Compound & Symmetry & Case & experiment & Theory & Remark & Result \\
\hline
YSc₂In₂N₅(010) surface & Immm, #71 & 4.7 Å thick layer & - & PBE & - & ionization potential 3.99 eV \\
CSi₃ & P-4m2, #115 & aluminum atom occupying a silicon lattice site (Al_Si) (next to 2 C), 1 out of 24 & - & PBEsol & - & density of states within about 0.4 eV of the Fermi level 0.163 states/eV per atom \\
alpha-NaFeO2-type potassium bismuth sulfide & - & - & a = 4.12, c = 22.09 Å (single crystal, single-crystal X-ray diffraction) & r²SCAN & - & lattice constant a 4.128 Å; lattice constant c 22.19 Å; density 4.751 g/cm³; mean distance to the nearest neighbour 2.939 Å; shortest distance between two atoms 2.854 Å \\
Ge4SiC3 & P3m1 & (11-20) surface, 8.4 Å film & - & PBE & - & work function 4.50 eV \\
MnNbAs₂(11-20) surface & P-3m1, #164 & 5.1 Å thick layer & - & PBEsol & - & density of states within about 0.2 eV of the Fermi level 0.603 states/eV per atom; spin polarisation near the Fermi level -9.73 %; largest spin moment on one atom 3.305 μB \\
Tl₂ZnGeSe₄(100) surface & I-42m, #121 & 4.0 Å thick layer & - & PBEsol & - & ionization potential 5.49 eV \\
SiGeO4 & Cmmm & neutral Si-on-Ge antisite, under -2.25% of biaxial strain in the (001) plane ({001} on the underlying tetragonal axes), 24-atom cell, from the pure elements & - & PBEsol & doubtful & formation energy -3.21 eV \\
pyrite palladium diselenide(100) surface & - & 15.8 Å thick layer & - & SevenNet-0 (machine-learned potential) & - & surface energy -0.01 J/m2 \\
GaP & P3m1 & Zn substituting for Ga, 1 in 18 & - & PBEsol & - & lattice constant a 3.828 Å; lattice constant c 6.310 Å; mean distance from the doped site to its 4 nearest neighbours 2.335 Å; change in volume per atom -0.303 % \\
perovskite rubidium manganese fluoride & - & - & - & HSE06 & not the ground state & largest spin moment on one atom 4.651 μB \\
MnZn(110) surface & Pm-3m, #221 & 12.7 Å thick layer & - & WC & not the ground state & density of states within about 0.2 eV of the Fermi level 0.764 states/eV per atom; spin polarisation near the Fermi level -51.01 %; largest spin moment on one atom 3.404 μB \\
TaMoN₂(10-10) surface & P-3m1, #164 & 9.9 Å thick layer & - & PBE & - & density of states within about 0.2 eV of the Fermi level 0.397 states/eV per atom \\
MgAg(10-10) surface & R-3m, #166 & 5.2 Å thick layer & - & PBEsol & - & mean distance to the nearest neighbour 2.744 Å; distance between the film's outermost nuclei 4.333 Å; shortest distance between two atoms 2.722 Å \\
ordered Zr₀.₅Ti₀.₅SiO₄ & Pm, #6 & - & - & PBEsol & - & mean distance from Ti to its 4 nearest neighbours 1.809 Å; mean distance from Zr to its 4 nearest neighbours 1.952 Å \\
K2HgO2 & I4/mmm & (110) surface, 8.3 Å film & - & LDA & - & calculated band gap 2.20 eV \\
ZnAl₃C₃ & R3m, #160 & - & - & PBEsol & - & lowest optical phonon at the zone centre (negative if imaginary) 112.9 cm⁻¹ \\